Crystal	Space group	Method	Remark	Formation energy [eV per atom]	measured
Li5YO4	C2/m, No. 12	r²SCAN	-	-2.27	-
Ge2N2S	I4/mmm, No. 139	PBEsol	-	0.23	-
HfNiGa	I4mm, No. 107	r²SCAN+rVV10	-	-0.43	-
CaMgIn	P4/nmm, No. 129	r²SCAN	-	-0.41	-
CuNb2O6	P-1	r²SCAN	not the ground state	-2.39	-
SrAl2GaSi	I4mm	rev-vdW-DF2	-	-0.33	-
TiMo2SnS8	P2/m, No. 10	rVV10	-	-0.75	-
Nb2Mo4CuPt	Pmmm, No. 47	PET-OMat-S (machine-learned potential)	-	-0.04	-
Ga7N3Sb2As2	P1, No. 1	PET-OMat-S (machine-learned potential)	-	-0.09	-
zinc telluride (ZnTe)	I4/m, No. 87	HSE06	doubtful: it includes the strain energy of another functional's geometry	-0.49	ZnTe (F-43m): formation enthalpy -119.2 kJ/mol, or -0.6177 eV/atom (experimental value from handbooks)
La3Ge	I4/mmm	AM05	-	-0.38	-
Hf2ZrTaN4	Pmm2	r²SCAN+SOC	-	-1.69	-
K3La3S3TeSe2	Cm, No. 8	PBEsol+D3(BJ)	doubtful: it includes the strain energy of another functional's geometry	-1.81	-
BaLuIn2	P4/mmm, No. 123	vdW-DF-cx	doubtful: it includes the strain energy of another functional's geometry	-0.47	-
CaCu2P4	I4/mmm	SevenNet-0 (machine-learned potential)	-	-0.39	-
ScPdSi	P-62m, No. 189	MACE-MPA-0 (machine-learned potential)	-	-0.98	-
Sr6InGa2Si3	C2, No. 5	r²SCAN	-	-0.54	-
BaLaCl5	C2/c, No. 15	PET-MAD-S 1.6 (machine-learned potential)	-	-2.87	-
W3Ta	Pm-3n, No. 223	PBEsol	-	0.12	-
ZrAuIn	F-43m, No. 216	r²SCAN	-	-0.62	-
Nb2PtAu	Cmmm, No. 65	LDA	doubtful: it includes the strain energy of another functional's geometry	-0.41	-
W2VSi2Ge	Cmmm, No. 65	PBEsol	-	0.06	-
WVSiGe	Pmm2, No. 25	vdW-DF-cx	doubtful: it includes the strain energy of another functional's geometry	-0.09	-
Cu2AlGaSe2Te2	C2	LDA	-	-0.40	-